Calculated properties

BaScCuSe3 in P21/m | PET-MAD-S 1.6 (machine-learned potential) | cell volume per atom: 25.2 Å3/atom
BaSrMgAs2 in Cmc21 | PET-OMAD-S (machine-learned potential) | cell volume per atom: 29.8 Å3/atom
HfSeTe in P2/m | rev-vdW-DF2 | cell volume per atom: 27.6 Å3/atom
ZnP2 (zinc diphosphide) in Pna21 | MACE-MPA-0 (machine-learned potential) | cell volume per atom: 20.0 Å3/atom; vs observed: ZnP2 (P41212): volume = 19.99 Å³/atom (diffraction)
Ag2TaNbO6 in P4/mmm | DFT (PBEsol) | cell volume per atom: 12.3 Å3/atom
Pd2PtAu7Ag in Cm | DFT (r2SCAN) | cell volume per atom: 16.8 Å3/atom
Pd5Ag in P4/mmm | PET-MAD-S 1.6 (machine-learned potential) | cell volume per atom: 15.3 Å3/atom
B4NP2As in Cm | DFT (PBEsol) | cell volume per atom: 11.0 Å3/atom